Calculated properties

| compound | space group | system | method | remark | result | experiment |
|---|---|---|---|---|---|---|
| Cr₂N (dichromium nitride) | P6₃/mmc | - | DFT (r2SCAN) | - | cell volume per atom 9.2 Å^3/atom | Cr2N (P-31m): volume 9.97 Å³/atom (diffraction) |
| ScZr₃C | Pm-3m | - | hybrid DFT (HSE06) | - | bulk modulus B 125 GPa | - |
| Ta2AlC MAX phase | P63/mmc | +1.2% biaxial strain in the (10-10) plane | hybrid DFT (HSE06) | - | density of states within about 0.2 eV of the Fermi energy 0.286 states/eV per atom; strain energy 5.010 meV/atom; average in-plane stress (tensile positive) 4.447 GPa | - |
| ScSbSe | P4/nmm | +3% uniaxial strain along [001] | DFT-PBEsol | without LO-TO splitting | highest Γ-point phonon frequency 262 cm⁻¹ | - |